First-principles data

crystal	symmetry	case	functional	remark	result	expt.
B3 ZnO(110) surface	-	d_slab = 4.9 Å	HSE06@PBE	-	calculated smallest direct gap 3.131 eV	bulk ZnO (zinc blende, F-43m): band gap 3.27 eV
Zr2CN	P-3m1	neutral Zr vacancy (next to 6 C), 36-atom host supercell, chemical potentials taken from the elemental phases	LDA	doubtful: it includes the strain energy of another functional's geometry	formation energy E_f 9.32 eV	-
Ta2O5(010) surface	Cmmm	d_slab = 6.6 Å	vdW-DF-cx	doubtful: it includes the strain energy of another functional's geometry	surface energy 0.99 J/m2	-
tetragonal LaOCl	P4/nmm	-	SevenNet-l3i5 (machine-learned potential)	-	cell volume per atom 19.9 Å3/atom	volume 19.47 Å³/atom (293 K, diffraction)
AlInAsSb	R3m	Ge replacing As, 1/7 substitution	PBE	-	mean density of states in a window of roughly ±0.4 eV centred on E_F 0.131 states/eV per atom	-
ZrTiN	Pmn21	-	PET-MAD-S 1.6 (machine-learned potential)	-	enthalpy of formation -1.40 eV/atom	-
TiPtSi2	-	(010) film, about 11 Å thick (on the ordered crystal's own axes), with Ge for the outermost Si	rVV10	-	mean density of states in a window of roughly ±0.2 eV centred on E_F 0.728 states/eV per atom	-
InScN2	-	(110) film, approximately 9 Å thick, {100} in cubic notation, with gallium replacing the outermost scandium	PBE	doubtful	WF 4.52 eV	-
SiGe	P3m1	-	PBE	-	a-axis lattice constant 3.971 Å; cell length c 9.707 Å; density 3.785 g/cm^3; mean NN distance 2.407 Å; shortest distance between non-H atoms 2.362 Å	-
MgCd2SeTe2	Cm	(010) surface, 4.5 Å film	r²SCAN	-	surface energy 0.28 J/m2	-
Zr2HfS2Se2Te2	C2	-	r2SCAN+D3(BJ)	-	enthalpy of formation -1.48 eV/atom	-
SnZrLaKO6	I4/mmm	-	SevenNet-0 (machine-learned potential)	-	cell volume per atom 14.2 Å3/atom	-
hcp Li	P63/mmc	substitutional W, 1/48 substitution	TPSS	-	ΔE_sub 4.59 eV	-
Ga4AlAs5	Imm2	-	optB88-vdW	doubtful: the gap is so narrow that the bands may be inverted	m_h* (harmonic average over directions) 0.049 m_0	-
hexagonal LaCl3	-	neutral Cl vacancy, calculated in a cell of 24 atoms	r²SCAN	-	mean outward NN displacement Δr around the defect 0.051 Å; maximum host-atom displacement 0.141 Å	-
cubic SnBaO3	Pm-3m	Rb replacing Ba, 1/7 substitution	PBE	doubtful: it includes the strain energy of another functional's geometry	ΔE_sub 4.42 eV	-
TiZrSr2O6	I4/m	-	HSE06+D3(BJ)	-	calculated smallest direct gap 4.418 eV	-
TaHfC2	P4/mmm	-	PBEsol	-	wavenumber of the lowest-lying optical phonon at the Brillouin zone centre (negative if imaginary) 162.7 cm-1	-
Pb3Si2C3	-	neutral C vacancy (site 2 of 3) in a sheet, calculated in a cell of 32 atoms	PBE	-	vertical distance between the top and bottom atoms 12.11 Å; mean outward NN displacement Δr around the defect 0.271 Å; maximum host-atom displacement 0.271 Å	-
C54 TiGe2	-	-	PBE	-	cell volume per atom 16.2 Å3/atom	volume 15.97 Å³/atom (diffraction)
Cu3AgTa2	P3m1	neutral Cu-on-Ag antisite defect, calculated in a cell of 24 atoms	optB88-vdW	-	mean density of states in a window of roughly ±0.4 eV centred on E_F 0.570 states/eV per atom	-
Ta2PdS3Te2Se	-	sheet	PBEsol	doubtful: it includes the strain energy of another functional's geometry	mixing enthalpy ΔH_mix with respect to PdTa2S3Se3 and PdTa2S3Te3 in the same 2D structure 2.190 meV atom⁻¹	-
Si3C	-	(11-20) film, approximately 8 Å thick, with Ge on the outermost Si sites	r²SCAN	-	WF 4.56 eV	-
Zr5HfN6	P-6m2	-	MACE-MPA-0 (machine-learned potential)	-	modulus of rigidity (Hill average) 141.7 GPa; Hill-averaged Young's modulus 354.1 GPa; elastic stiffness coefficient c11 441.0 GPa; elastic stiffness coefficient c12 122.9 GPa; elastic stiffness coefficient c13 126.4 GPa; elastic stiffness coefficient c33 485.9 GPa	-
CuLiBr2	P-4m2	sheet, 2-layer	PBE+D3(BJ)+SOC	-	calculated VBM–CBM gap 2.12 eV	-
AlCo	R-3m	Fe replacing Co, 1/16 substitution	optB88-vdW	doubtful: it includes the strain energy of another functional's geometry	ΔE_sub 0.27 eV	-
MnS	R-3m	neutral S self-interstitial, 28-atom cell, Mn-rich growth conditions	PBEsol	-	formation energy E_f 2.36 eV	-
PbTiNb2Sr4O12	P4/mmm	-	PBE	doubtful: the cell and its end members may not have kept one structure	ΔE_mix vs. P4/mmm Sr2NbTiO6 and P4/mmm Sr2NbPbO6 0.359 meV atom⁻¹	-
CoVSi	F-43m	Pd replacing Co, 12.5% Pd substitution	r²SCAN	doubtful	net spin magnetization integrated over the cell 0.259 μB; highest spin moment of any atom 0.039 μB	-
TiZrN2	P2/m	-	r²SCAN	-	mean density of states in a window of roughly ±0.4 eV centred on E_F 0.366 states/eV per atom	-
Hf3Cu4Ge2	P-62m	neutral C interstitial, 27-atom cell, from the pure elements	LDA	-	formation energy E_f 0.49 eV	-
MoWTe4	Cm	sheet, 1 monolayer	LDA	-	E_vac − E_VBM 5.04 eV	-